First-principles data

When phosphorus replacing sulfur (PS) in a sheet of Nb2CS2 (doped with 25% phosphorus) is calculated with rSCAN (remark: doubtful), the work function is 6.1 eV.
We ran rev-vdW-DF2 on the (0001) surface of hexagonal WSi2 [P6422] (4.4 Å film) (remark: doubtful: it includes the strain energy of another functional's geometry) and found that its surface energy is 2.3 J/m².
When the (100) surface of MgZnO2 [Pmn21] (5.0 Å film) is calculated with DFT-PBE, the surface energy is 1.1 J/m².
We ran DFT-PBE on a thin film exposing the (001) face of CuAl4 (roughly 12 Å in thickness, a {311} face of the cubic parent, outermost aluminum substituted with tin) (remark: doubtful) and found that its density of states within about 0.2 eV of the Fermi level is 0.303 states/eV per atom.
We ran rSCAN on a neutral hydrogen interstitial defect (H_{i}) in magnesium germanium nitride (MgGeN2) [R-3m] (28 atoms per supercell, pure elements as reference) (remark: doubtful: it includes the strain energy of another functional's geometry) and found that its defect formation energy is 2.7 eV.
We ran HSE06@PBE on the (010) surface plane of Mg3Zn2O5 [Immm] (8.5 Å thin film) and found that its calculated band gap is 4.2 eV.
We ran DFT-PBEsol on tantalum replacing tin (TaSn) in MgZnSnO4 [Imma] (1 in every 4 substituted) and found that its lattice constant a is 6.086 Å, its lattice constant b is 6.143 Å, its lattice constant c is 8.647 Å, its mean distance from the doped site to its 4 nearest neighbours is 1.871 Å and its change in volume per atom is 1.044 %.
We ran DFT-PBE on substitutional silver (AgPd) in face-centered cubic palladium (doped with 12.5% silver) (remark: doubtful) and found that its density of states within about 0.4 eV of the Fermi level is 1.339 states/eV per atom.
When the (100) surface plane of PbFCl-type SrFCl (10.4 Å thin film) is calculated with DFT-PBE, the mean distance to the nearest neighbour is 2.634 Å, the distance between the film's outermost nuclei is 8.818 Å and the shortest distance between two atoms is 2.361 Å.
When sulfur replacing chlorine (SCl) in Rb2MoAgCl6 [Fm-3m] (1 in every 18 substituted) is calculated with DFT-PBEsol, the lattice constant a is 10.11 Å, the mean distance from the doped site to its 2 nearest neighbours is 2.331 Å and the change in volume per atom is -0.562 %.
When AgGaBr4 [Cmcm] is calculated with DFT (LDA), the mean electron mass is 0.40 electron masses.
When arsenic replacing selenium (AsSe) in BiSbSeTe2 [R3m] (1 in every 7 substituted) is calculated with DFT (LDA) (remark: doubtful: it includes the strain energy of another functional's geometry), the substitution energy is 1.1 eV.
When Na4SeSO8 [F222] is calculated with DFT-PBEsol, the mean electronic relative permittivity is 2.394 and the long-wavelength refractive index (mean over directions) is 1.547.
We ran DFT-PBEsol on SiSn [R3m] and found that its lattice constant a is 4.213 Å and its lattice constant c is 41.85 Å.
When tantalum replacing tungsten (TaW) in tungsten trioxide (WO3) [Pmmn] ((100)-oriented, in-plane biaxial strain of -1%, 1 of 8 sites doped) is calculated with DFT-r2SCAN, the substitution energy is -0.5 eV.
We ran PET-OMAD-S (machine-learned potential) on the (100) surface plane of Hf4ZnSi [I422] (9.9 Å thin film) and found that its surface energy is 2.3 J/m².
When Sc2InY3Al6N12 [P31m] is calculated with DFT-PBE, the mean electron mass is 0.28 electron masses.
We ran PBE+D4 on a neutral bismuth vacancy (VBi) (site 2 of 3) in a sheet of Bi3SbSe6 (supercell of 20 atoms) (remark: doubtful) and found that its work function is 6.2 eV.
When a neutral molybdenum-on-tungsten antisite defect (MoW) (site 2 of 2) in W2MoN3 [Amm2] (30 atoms per supercell, pure elements as reference) is calculated with DFT (LDA) (remark: doubtful: it includes the strain energy of another functional's geometry), the defect formation energy is -0.5 eV.
When the (110) surface of BN [F-43m] (12.8 Å film) is calculated with DFT-r2SCAN (remark: doubtful: it includes the strain energy of another functional's geometry), the surface energy is 3.0 J/m².
When the (110) surface plane of Ti2CN [P4/mmm] (8.6 Å thin film) is calculated with SevenNet-0 (machine-learned potential), the surface energy is 1.6 J/m².
When an ultrathin sheet of SnGe2S3Se3 [P31m] (3-layer-thick film) is calculated with r2SCAN+rVV10 (remark: doubtful), the ionization potential is 5.7 eV.
We ran PBEsol+U on a neutral Li interstitial in ZrTi3O8 [P1] (24-atom cell) and found that its net spin moment of the cell is 1 μB and its largest spin moment on one atom is 0.309 μB.
We ran PW91 on Cs4TeSe5 [Cm] and found that its mean electron mass is 0.55 electron masses.
When the (0001) surface plane of Zr3N2 [R-3c] (7.9 Å thin film) is calculated with DFT-PBE, the work function is 4.4 eV.
We ran PW91 on the (001) surface plane of B20 cobalt monosilicide (6.6 Å thin film) (remark: doubtful: it includes the strain energy of another functional's geometry) and found that its surface energy is 1.8 J/m².
When In4Ga4Se6TeS [Amm2] is calculated with DFT-PBEsol, the calculated band gap is 0.0 eV.
When a neutral hydrogen interstitial defect (H_{i}) in Ge2SiC [Pmn2_1] (32 atoms per supercell, pure elements as reference) is calculated with PET-OMat-S (machine-learned potential), the defect formation energy is 0.1 eV.
When carbon replacing nitrogen (CN) in rock-salt titanium nitride [Fm-3m] (1 in every 16 substituted) is calculated with DFT-r2SCAN, the density of states within about 0.4 eV of the Fermi level is 0.393 states/eV per atom.
We ran r2SCAN+rVV10 on an ultrathin sheet of manganese phosphorus trisulfide (MnPS3) [C2/m] (2-layer-thick film) (remark: not the ground state) and found that its net moment is 1.0 μB per atom.
When the (11-20) surface plane of GaAlAsBi [R3m] (8.4 Å thin film) is calculated with PBE+D4, the ionization potential is 4.5 eV.
We ran PET-OMat-S (machine-learned potential) on CoTi [Pm-3m] and found that its bulk modulus is 146 GPa. In experiments on CoTi (Pm-3m), the bulk modulus is 154 GPa.